First-principles data

1. monoclinic rubidium potassium silver fluoride (RbK2AgF6) (P2_1/c, No. 14): r²SCAN effective valence band density of states (300 K) 8e+20 cm⁻³, VB1–VB2 splitting in the spin channel of the VBM 0.00 eV, ΔE to VB top of opposite spin 1.00 eV
2. monoclinic LaMnTeO6 (C2/c, No. 15): r2SCAN+U bulk modulus B0 136 GPa
3. Rb3Pb2USe6 (C2/m): r2SCAN+rVV10 shifted to the HSE06 gap refractive index at 589 nm normal to the ab plane 2.54, 589 nm refractive index along an indicatrix axis inclined at 22° to b 3.08, index of refraction at 589 nm along a principal axis tilted 22° from a 3.09
4. C14H20MnN2O10 (P-1): r2SCAN+rVV10 volume per atom 8.7 Å3/atom; vs observed: volume 9.37 Å³/atom (295 K, diffraction)